First-principles data

Crystal  Symmetry  Theory  Result  expt.
CdCsSe3Sm  Cmcm  optB86b-vdW  a-axis lattice constant 4.305 Å; length of lattice vector b 15.787 Å; lattice constant c 11.198 Å  a = 4.3, b = 15.779, c = 11.201 Å (153 K, diffraction, on the paper's own axes)
cubic Br6Cs2Sn  -  optB88-vdW  a-axis lattice constant 10.838 Å  a = 10.826 Å (cubic vacancy-ordered perovskite, powder XRD)